First-principles data

r2SCAN + spin-orbit coupling run on La3SnO6 (Cmc21, #36), electron transport (remark: The undoped crystal's own electrons and holes change the coefficient by 10 μV/K or more up to 10²⁰ per cm³ at 300 K, up to 10²⁰ at 600 K and up to 10²¹ at 900 K, and the second set's often at heavier doping and lower temperature too. Those values, of which some even have their sign reversed, hang on the gap, and on giving electrons and holes the same relaxation time. r2SCAN can close a real gap. HSE06 gives these bands no gap) finished: Seebeck coefficient at 600 K (doping 1e+18 per cm³) = 0 μV/K, Seebeck coefficient at 600 K (doping 1e+19 per cm³) = 0 μV/K, Seebeck coefficient at 600 K (doping 1e+20 per cm³) = -2 μV/K, Seebeck coefficient at 600 K (doping 1e+21 per cm³) = 4 μV/K
r²SCAN run on BaBi(SeO3)2Cl (Cmc21, #36) finished: refractive indices for light polarised (along a) = 2.078, refractive indices for light polarised (along b) = 1.945, refractive indices for light polarised (along c) = 1.965
r²SCAN run on Ca6InO8 (Fm-3m, #225) finished: rms displacement along one axis at 298 K (Ca) = 0.077 Å, rms displacement along one axis at 298 K (In) = 0.064 Å, rms displacement along one axis at 298 K (O) = 0.079 Å
r2SCAN + spin-orbit coupling run on Zn4TeSe3 (P-43m, #215) finished: undoped Seebeck coefficient with scattering by density of states (900 K) = -802 μV/K
r²SCAN run on Na3Ca3AlP4 (P63mc, #186), at 600 K finished: frequency below which heat is carried (50%) = 48 cm-1, frequency below which heat is carried (90%) = 177 cm-1
r²SCAN run on teepleite (Na2[B(OH)4]Cl) finished: volume = 10.4 Å³ per atom [observed: volume 10.64 Å³/atom (diffraction)]
r²SCAN run on LaPdIn2 (Cmcm, #63) finished: superconducting gap = 0.45 meV, gap spread = 30 %, London penetration depth = 80 nm, coherence length = 91 nm, Sommerfeld coefficient with phonon enhancement = 14 mJ/(K² mol of formula units), states of both spins at Fermi level = 0.85 per eV per atom
HSE06 + spin-orbit coupling run on ZnIn2SeS3 (P2/m, #10), electron transport finished: Seebeck coefficient at 600 K (doping 1e+18 per cm³) = -379 μV/K, Seebeck coefficient at 600 K (doping 1e+19 per cm³) = -197 μV/K, Seebeck coefficient at 600 K (doping 1e+20 per cm³) = -106 μV/K
r²SCAN run on Zr2RuPtSb2 (I-42d, #122) finished: vibrational free energy (50 K) = 29 meV/atom, vibrational free energy (100 K) = 26 meV/atom, vibrational free energy (200 K) = 7 meV/atom, vibrational free energy (298 K) = -22 meV/atom, vibrational free energy (600 K) = -157 meV/atom, vibrational free energy (1000 K) = -395 meV/atom
r2SCAN+rVV10 run on SnGe7Te8 (R3m, #160) finished: mean phonon frequency (Sn) = 92 cm-1, mean phonon frequency (Ge) = 112 cm-1, mean phonon frequency (Te) = 94 cm-1
r²SCAN run on AgCu2SnF8 (C2/m, #12) finished: formation energy = -1.95 eV per atom
r²SCAN run on SrIrTeO6 (P-31c, #163) (remark: without LO-TO splitting) finished: highest zone-center phonon frequency = 693 cm⁻¹
r²SCAN run on Y3Mg2TiS8 (R-3m, #166), at 300 K finished: lattice thermal conductivity within one 100 nm grain (a) = 3.6 W/(m K), lattice thermal conductivity within one 100 nm grain (b) = 3.6 W/(m K), lattice thermal conductivity within one 100 nm grain (c) = 3.4 W/(m K)
r2SCAN+rVV10 run on NdYb3S6 (P21/m, #11), at 300 K finished: median speed (heat carriers along the worst direction) = 1.4 km/s, median lifetime (heat carriers along the worst direction) = 24 ps
r²SCAN run on MgBe2S3 (Cc, #9) finished: isochoric specific heat at 298 K = 0.850 J/(g K)
r2SCAN + spin-orbit coupling run on luzonite Ga3AlAs4 (P-43m, #215), p-type carriers finished: Seebeck coefficient at 900 K (doping 1e+18 per cm³) = 641 μV/K, Seebeck coefficient at 900 K (doping 1e+19 per cm³) = 445 μV/K, Seebeck coefficient at 900 K (doping 1e+20 per cm³) = 257 μV/K, Seebeck coefficient at 900 K (doping 1e+21 per cm³) = 113 μV/K
r²SCAN run on NaH2PO4·H2O (Pna21, #33) finished: energy above hull = 1 meV/atom, cohesive energy = 4.23 eV/atom, density = 2.11 g/cm³ [observed: density 2.04 g/cm³ (orthorhombic)]
r2SCAN + spin-orbit coupling run on Ir4Si5 (P21/m) (remark: The undoped crystal's own electrons and holes change the coefficient by 10 μV/K or more up to 10²¹ per cm³ at 300 K, up to 10²¹ at 600 K and up to 10²¹ at 900 K, and the second set's often at heavier doping and lower temperature too. Those values, of which some even have their sign reversed, hang on the overlap, and on giving electrons and holes the same relaxation time. HSE06 gives these bands no gap) finished: undoped conductivity over relaxation time (best conducting, 300 K) = 500 ×10¹⁸ per Ω m s, undoped conductivity over relaxation time (best conducting, 600 K) = 500 ×10¹⁸ per Ω m s, undoped conductivity over relaxation time (best conducting, 900 K) = 490 ×10¹⁸ per Ω m s, undoped conductivity over relaxation time (second, 300 K) = 140 ×10¹⁸ per Ω m s, undoped conductivity over relaxation time (second, 600 K) = 140 ×10¹⁸ per Ω m s, undoped conductivity over relaxation time (second, 900 K) = 140 ×10¹⁸ per Ω m s
HSE06 + spin-orbit coupling run on Ag6TeO6 (silver orthotellurate) (R-3, #148) finished: undoped Seebeck coefficient with scattering by density of states (900 K) = -659 μV/K
r2SCAN+rVV10 run on HfZrSeS5 (Pm, #6) finished: rms displacement at 298 K (Hf, a) = 0.087 Å, rms displacement at 298 K (Hf, b) = 0.066 Å, rms displacement at 298 K (Hf, c) = 0.086 Å, rms displacement at 298 K (Zr, a) = 0.083 Å, rms displacement at 298 K (Zr, b) = 0.068 Å, rms displacement at 298 K (Zr, c) = 0.087 Å
HSE06 + spin-orbit coupling run on MoO2F2 (molybdenum dioxydifluoride) (Pmc21, #26), p-type carriers finished: Seebeck coefficient at 600 K (doping 1e+18 per cm³) = 692 μV/K, Seebeck coefficient at 600 K (doping 1e+19 per cm³) = 494 μV/K, Seebeck coefficient at 600 K (doping 1e+20 per cm³) = 295 μV/K, Seebeck coefficient at 600 K (doping 1e+21 per cm³) = 101 μV/K
HSE06 + spin-orbit coupling run on CuPt-type InGaAs2, p-type carriers finished: highest power factor over relaxation time (with a coefficient of at least 100 microvolt per K, 300 K) = 4.9 ×10¹⁰ W/(m K² s), highest power factor over relaxation time (with a coefficient of at least 100 microvolt per K, 600 K) = 20 ×10¹⁰ W/(m K² s)
r2SCAN and r2SCAN+rVV10 run on Ca3SbP (Pnma, #62) finished: electronic permittivity = 7.70, ionic permittivity = 11.3, refractive index = 2.77, birefringence = 0.062, reflectance below the gap = 0.221, electronic polarisability = 25.0 Å³ per formula unit
HSE06 + spin-orbit coupling run on hexagonal lithium cadmium borate, electron transport finished: Seebeck coefficient at 600 K (doping 1e+18 per cm³) = -492 μV/K, Seebeck coefficient at 600 K (doping 1e+19 per cm³) = -297 μV/K, Seebeck coefficient at 600 K (doping 1e+20 per cm³) = -123 μV/K
r2SCAN + spin-orbit coupling run on TlClO3 (thallous chlorate) (R3m, #160), p-type carriers finished: highest power factor over relaxation time (300 K) = 26 ×10¹⁰ W/(m K² s), highest power factor over relaxation time (600 K) = 34 ×10¹⁰ W/(m K² s), highest power factor over relaxation time (900 K) = 32 ×10¹⁰ W/(m K² s)
r²SCAN run on Mg3SeS2 (Cc, #9) finished: mean on site force constant (Mg) = 107 N/m, mean on site force constant (Se) = 117 N/m, mean on site force constant (S) = 124 N/m
r²SCAN run on AgAsTeO6 (P-31c) finished: formation energy = -0.99 eV per atom
r²SCAN run on PbAl2O4 (lead aluminate) (Ama2, #40) (remark: signs depend on the cell's orientation) finished: piezoelectric strain coefficient (d15) = -7.6 pC/N, piezoelectric strain coefficient (d24) = -27.2 pC/N, piezoelectric strain coefficient (d31) = -3.2 pC/N, piezoelectric strain coefficient (d32) = -2.8 pC/N, piezoelectric strain coefficient (d33) = 3.5 pC/N
r²SCAN run on SrCu2SiS4 (I-42m, #121) finished: static dielectric constant = 10.1
r²SCAN run on LaRu2Si2 (I4/mmm, #139) finished: resistivity at 300 K (a) = 25 μΩ cm, resistivity at 300 K (c) = 10 μΩ cm
r²SCAN run on BaPtSi (P213, #198) finished: highest phonon frequency = 361 cm-1, mean phonon frequency = 161 cm-1, Debye temperature of the mean phonon frequency = 308 K, widest phonon gap = 89 cm-1, zero point energy = 29.9 meV/atom, isochoric specific heat at 298 K = 0.194 J/(g K)
r2SCAN+U and HSE06 run on NiCoP2O7 (cobalt nickel pyrophosphate) (C2, #5) finished: largest shear thickness coupling k2 = 7.4 %, largest clamped film e31f = 1.03 C/m², largest harvesting figure = 9.7 GPa